Crystal	Symmetry	expt.	Functional	Remark	Net moment [μB/atom]
Rb5K4Pt2C4I5	C2	-	r2SCAN+rVV10	-	0.00
V2NiH6	I4/mmm	-	PBEsol	-	0.00
SrZr2VN5	P21/c	-	r2SCAN+rVV10	-	0.00
NaFeO2	Fdd2	NaFeO2 (R-3m): saturation moment per atom 1.25 μB (in a saturating field, pulsed-field magnetization to 25 T)	HSE06	-	0.00
AlSn2Bi	R3m	-	r2SCAN+rVV10	-	0.00
Mn5SiO12	C2/m	-	r2SCAN+U	the magnetic order is undecided	0.17
HgZnO2	R-3m	-	r2SCAN	-	0.00
CsZr3F13	P63mc	-	r2SCAN+rVV10	-	0.00
CaCrSb	Pnma	-	r2SCAN+rVV10	-	0.00
InAl3N4	Pc	-	r2SCAN	-	0.00
Th5CdAs4	R3m	-	r2SCAN+rVV10	the magnetic order is undecided	0.05
Cu2SiO3(O2)	P2/c	-	r2SCAN	-	0.00
SrV4O9	P4/n	-	r2SCAN+U	the magnetic order is undecided	0.00
Mn2CrSbS6	P-3m1	-	r2SCAN+rVV10	-	0.91
KV4O10	Pma2	-	r2SCAN+U	-	0.00
V2Pd7Te2	Amm2	-	PBEsol	-	0.00
SrW5Si3	Pmm2	-	r2SCAN	-	0.00
Y3AlN4	P-421c	-	r2SCAN	-	0.00
SnMoSe5	Pca21	-	r2SCAN+rVV10	-	0.00
Ag3AlP2	Pm	-	r2SCAN+rVV10	-	0.00
Sr3Cr4O12	Im-3m	-	PBEsol	the magnetic order is undecided	0.00
SnGeTe2	Pm	-	r2SCAN+rVV10	-	0.00
BaMnCrO6	P63mc	-	r2SCAN+U	-	0.00
Ca9La3Ni3Ti5TaN18	Fmm2	-	r2SCAN	the magnetic order is undecided	0.00